| Formula | Symmetry | Case | Theory | Remark | Result | measured |
|---|---|---|---|---|---|---|
| CuBO2 | P2_1/c, #14 | - | SevenNet-0 (machine-learned potential) | - | volume 11.9 Å³/atom | - |
| geikielite (MgTiO3) | R-3 | - | HSE06 | - | calculated smallest direct gap 5.458 eV | band gap 3.7 eV (geikielite) |
| ScB2As3 | P-6m2, #187 | - | PET-OMat-S (machine-learned potential) | doubtful: it includes the strain energy of another functional's geometry | energy of formation 0.15 eV/atom | - |
| HfZr3O8 | P-42m, #111 | - | LDA | doubtful | hole mass (harmonic mean over directions) 1.163 m_e | - |
| NbHf3O8 | C222, #21 | - | PBE | - | density of states within about 0.4 eV of the Fermi level 0.329 states/eV per atom | - |
| tetragonal SZO | - | biaxially strained by +2.4% in the (001) plane | CHGNet 0.3.0+D3(BJ) (machine-learned potential) | - | volume 14.6 Å³/atom | unstrained SrZrO3 (Pnma): volume 13.79 Å³/atom (diffraction) |
| γ-TiCu | P4/nmm | +0.8% uniaxial strain along [100] | AM05 | - | density of states within about 0.2 eV of the Fermi level 0.627 states/eV per atom; mean Fermi velocity 3.757 10⁵ m/s | - |
| WC-type MoN | P-6m2 | +2.4% biaxial strain in the (0001) plane | PBEsol | without LO-TO splitting | top optical phonon 488 cm-1 | - |
| W4Se7Te | P3m1, #156 | biaxially strained by -1.5% in the (0001) plane | PBE+D3(BJ) | - | mean electron mass 0.43 m_e | - |
| HfCo3P2 | P6/mmm, #191 | - | LDA | - | density of states within about 0.2 eV of the Fermi level 0.954 states/eV per atom; spin polarisation near the Fermi level 18.11 %; largest spin moment on one atom 0.203 μB | - |
| B1 hafnium carbide | - | - | PBEsol | - | Poisson's ratio (Hill average) 0.196; longitudinal speed of sound in a polycrystal 6.306 km/s; transverse speed of sound in a polycrystal 3.878 km/s; elastic Debye temperature 553.3 K | Poisson's ratio 0.16, Debye temperature 553 K (from elastic constants, per gram-atom basis, average or preferred value) |
| Ti2CoCu | P4/mmm, #123 | - | optB86b-vdW | doubtful: it includes the strain energy of another functional's geometry | energy of formation -0.23 eV/atom | - |
| Sr4Cr6TeO16 | C2, #5 | - | PBE+U | - | lattice constant a 13.97 Å; lattice constant b 9.631 Å; lattice constant c 9.920 Å; β of the conventional cell 134.4 ° | - |
| CSi3 | P-4m2, #115 | - | r2SCAN | - | density of states at the Fermi level 0.072 states/eV per atom | - |
| TaNbO5 | Pmm2, #25 | - | PBEsol+U | - | volume 13.8 Å³/atom | - |
| Ga2AlPAs2 | Imm2, #44 | - | PBE | - | lattice constant a 4.005 Å; lattice constant b 12.02 Å; lattice constant c 5.662 Å; density 4.233 g/cm³; mean distance to the nearest neighbour 2.424 Å | - |
| BaMoO2S | P4/mmm, #123 | - | PBEsol | - | density 6.210 g/cm³; mean distance to the nearest neighbour 2.283 Å; lattice constant a 4.102 Å; lattice constant c 4.724 Å; mean distance from the Ba site to its 12 nearest neighbours 3.053 Å | - |
| CdBe5Se6 | P3m1, #156 | - | HSE06@PBE | - | calculated smallest direct gap 2.384 eV | - |
| Pt8Ge3Si5 | Pm, #6 | biaxially strained by +0.5% in the (001) plane | PBE | - | density of states within about 0.4 eV of the Fermi level 0.271 states/eV per atom; energy relative to the unstrained cell 0.424 meV/atom; mean in-plane stress, positive in tension 1.143 GPa | - |
| In2SiGeO7 | Cm, #8 | - | PBEsol | - | energy of formation -2.03 eV/atom | - |
| chromium monocarbide | I4/mmm, #139 | keeping the CrN lattice | PBEsol | - | net moment 0.00 μB/atom | - |
| cubic CaTiO3 | Pm-3m | - | r2SCAN | - | volume 11.5 Å³/atom | CaTiO3 (Pnma): volume 11.17 Å³/atom (298 K, diffraction) |
| NiCu3 | Pm-3m, #221 | keeping the PtCu3 lattice | LDA | without LO-TO splitting | top optical phonon 224 cm-1 | - |
| Li4Co3AlO8 | R-3m, #166 | - | PBE+U | - | energy of formation -2.10 eV/atom | - |